DFT results

1. perovskite YRuO3: DFT (PBEsol) D(E) averaged from about 0.4 eV below to about 0.4 eV above EF 0.578 states/eV per atom, DOS spin polarization near EF -30.46 %, Voigt–Reuss–Hill shear modulus 67.96 GPa, VRH-averaged elastic modulus E 183.9 GPa, largest on-site spin moment 0.586 μ_B, νH 0.353; vs expt.: ordered moment 0.33 μB (for Ru, 1.7 K, neutron powder diffraction)
2. BaSrNi2Ru2Ge4 (C222): DFT (PBEsol) calculated energy band gap 0.00 eV
3. As3PTe6 (Pm): PET-OMat-S+D3(BJ) (machine-learned potential) E_f 0.01 eV atom⁻¹
4. AlAs, -2% biaxial strain in the (111) plane: PBEsol+D4 static dielectric constant ε0 11.2; vs expt.: unstrained AlAs (F-43m): static permittivity 10.06 (300 K)